DFT results

* fluorite CaF₂, at 8 GPa: PET-OMAD-S (machine-learned potential) incompressibility 117 GPa [experiment: CaF2 (Fm-3m) at ambient pressure: bulk modulus 86 GPa (from measured single-crystal elastic constants)]
* CdTe, +1% biaxial strain in the (001) plane: SCAN V/N 34.7 Å³/atom [experiment: unstrained CdTe (F-43m): volume 34.01 Å³/atom (diffraction)]